Within DFT (PBEsol), Ba1 Hf1 O6 Sn2 (P4mm) is found to have a cell volume per atom of 13.9 A^3/atom.

Al5PAs3Sb (Imm2) was studied in PET-OMAD-S (machine-learned potential), where its cell volume per atom equals 23.5 A^3/atom.

Hf2 S6 Se4 Sn3 (P3m1) was studied in PET-MAD-S 1.6+D3(BJ) (machine-learned potential), where its cell volume per atom equals 23.9 A^3/atom.

When unstrained Au3 Cu1 (Pm-3m) is measured, the volume is 15.76 Å³/atom (diffraction). Au3 Cu1 (Pmmn) (-1.6% biaxial strain in the (001) plane) was studied in DFT (PBEsol), where its cell volume per atom equals 15.6 A^3/atom.

Within DFT (PBEsol), Ba2 Br3 I3 Pb1 (P-62c) is found to have a cell volume per atom of 34.0 A^3/atom.

Within AM05, Cu3 Ni3 Ti2 (R32) is found to have a cell volume per atom of 11.9 A^3/atom.

As4 Cd1 Fe1 Ge2 (I-4) was studied in r2SCAN meta-GGA, where its cell volume per atom equals 23.8 A^3/atom.

ZnZrO3 (I4/mcm) was studied in BLYP, where its cell volume per atom equals 13.2 A^3/atom.

Within r2SCAN meta-GGA, CdBe2S2Se (R3m) is found to have a cell volume per atom of 18.6 A^3/atom.

Within PET-OMat-S (machine-learned potential), Co2 Li1 Zr2 (Immm) (-1% uniaxial strain along [010]) is found to have a cell volume per atom of 15.7 A^3/atom.

Ga3 In3 P1 Sb5 (Pmm2) (-2.4% biaxial strain in the (001) plane) was studied in r2SCAN meta-GGA, where its cell volume per atom equals 24.7 A^3/atom.

PrNiGe (P63/mmc) was studied in DFT (PBEsol), where its cell volume per atom equals 18.6 A^3/atom.